DFT results

FeNiTe2 (space group P-3m1), -1.2% biaxial strain in the (11-20) plane; DFT (PBE); density of states within about 0.2 eV of the Fermi level: 0.918 states/eV per atom; mean Fermi velocity: 3.083 10⁵ m/s; energy relative to the unstrained cell: 3.052 meV/atom; mean in-plane stress, positive in tension: -2.252 GPa
monoclinic CrCo₂NiB₄ (space group Pm); r2SCAN meta-GGA; density of states within about 0.2 eV of the Fermi level: 0.488 states/eV per atom
AuCdPb8 (space group C222), on the lattice of AuCdIn8; DFT (PBEsol) (remark: doubtful); density of states within about 0.2 eV of the Fermi level: 0.312 states/eV per atom
tetragonal MnPbF₆ (space group P4/mmm); PBE+D3(BJ); density of states within about 0.2 eV of the Fermi level: 0.174 states/eV per atom; spin polarisation near the Fermi level: 40.41 %; largest spin moment on one atom: 3.635 μB
cubic Cd₃ZnN (space group Pm3̄m); SCAN; density of states within about 0.2 eV of the Fermi level: 0.399 states/eV per atom
trigonal TaMoS₃Se (space group P3m1); r²SCAN+rVV10; density of states within about 0.2 eV of the Fermi level: 0.403 states/eV per atom
GeCSi6 (space group Cm), -2.4% biaxial strain in the (100) plane; rSCAN; density of states within about 0.2 eV of the Fermi level: 0.084 states/eV per atom
Sn2CS2 (space group I4/mmm); r²SCAN+D3(BJ); density of states within about 0.2 eV of the Fermi level: 0.260 states/eV per atom
hexagonal GaN (space group P6̄m2); r2SCAN meta-GGA; density of states within about 0.2 eV of the Fermi level: 0.186 states/eV per atom; mean Fermi velocity: 4.995 10⁵ m/s; energy relative to the wurtzite structure: 1010 meV/atom
cubic Ni (space group Fm3̄m); DFT (PBE); density of states within about 0.2 eV of the Fermi level: 1.694 states/eV per atom; mean Fermi velocity: 2.830 10⁵ m/s; spin polarisation near the Fermi level: -79.66 %; largest spin moment on one atom: 0.688 μB [observed: ordered moment = 0.6 μB (for Ni, reduced to saturation at 0 K)]
tetragonal WSi₂, uniaxial strain ε = -0.75% along [100]; optB88-vdW; density of states within about 0.2 eV of the Fermi level: 0.094 states/eV per atom; energy relative to the unstrained cell: 0.878 meV/atom; uniaxial stress, positive in tension: -2.789 GPa
orthorhombic MoAg (space group Cmmm); DFT (PBEsol); density of states within about 0.2 eV of the Fermi level: 0.691 states/eV per atom; mean Fermi velocity: 5.632 10⁵ m/s
cubic NbO (space group Pm3̄m), (001)-plane biaxial strain: -2%; DFT-LDA; density of states within about 0.2 eV of the Fermi level: 0.377 states/eV per atom
tetragonal Pt₂Si, (001)-plane biaxial strain: +1%; DFT (PBEsol); density of states within about 0.2 eV of the Fermi level: 0.291 states/eV per atom; mean Fermi velocity: 9.003 10⁵ m/s; energy relative to the unstrained cell: 2.771 meV/atom; mean in-plane stress, positive in tension: 2.776 GPa
tetragonal Zr₄CrC₂N₃ (space group I4/mmm); LDA (VWN); density of states within about 0.2 eV of the Fermi level: 0.287 states/eV per atom; spin polarisation near the Fermi level: 14.33 %; largest spin moment on one atom: 2.484 μB
cubic NbN (space group Fm3̄m); DFT (PBE); density of states within about 0.2 eV of the Fermi level: 0.480 states/eV per atom; mean Fermi velocity: 8.401 10⁵ m/s
HfSnSe2Te2, sheet, +1% biaxial strain in its plane; MS2; density of states within about 0.2 eV of the Fermi level: 0.245 states/eV per atom
BaPbH4 (space group P-6m2); LAK; density of states within about 0.2 eV of the Fermi level: 0.037 states/eV per atom
monoclinic Ni₃Sn₄ (space group C2/m), +1% axial strain along [010] at fixed cross-section; DFT (PBE); density of states within about 0.2 eV of the Fermi level: 0.453 states/eV per atom; energy relative to the unstrained cell: 0.776 meV/atom; uniaxial stress, positive in tension: 1.430 GPa
cubic Rb₃Sr (space group Pm3̄m); optB88-vdW; density of states within about 0.2 eV of the Fermi level: 1.057 states/eV per atom; mean Fermi velocity: 4.604 10⁵ m/s
tetragonal Sr₂HfNbO₆ (space group P4/mmm); DFT (PBEsol); density of states within about 0.2 eV of the Fermi level: 0.256 states/eV per atom; shear modulus (Hill average): 88.32 GPa; Young's modulus (Hill average): 227.6 GPa; elastic constant C11: 291.0 GPa; elastic constant C12: 162.2 GPa; elastic constant C13: 83.05 GPa
orthorhombic Ti₂Mo₂CN₃ (space group Imm2), shear strain of +2.25% between the [001] and [100] directions; DFT (PBEsol); density of states within about 0.2 eV of the Fermi level: 0.357 states/eV per atom; energy relative to the unstrained cell: 2.742 meV/atom; shear stress: 4.042 GPa
MnFeNi2 (space group I-4m2), +3.6% biaxial strain in the (001) plane, other dimensions held; DFT (PBE) (remark: not the ground state; doubtful); density of states within about 0.2 eV of the Fermi level: 0.716 states/eV per atom; spin polarisation near the Fermi level: -25.10 %
hexagonal WReS₂Se₂ (space group P6̄m2); rev-vdW-DF2; density of states within about 0.2 eV of the Fermi level: 0.365 states/eV per atom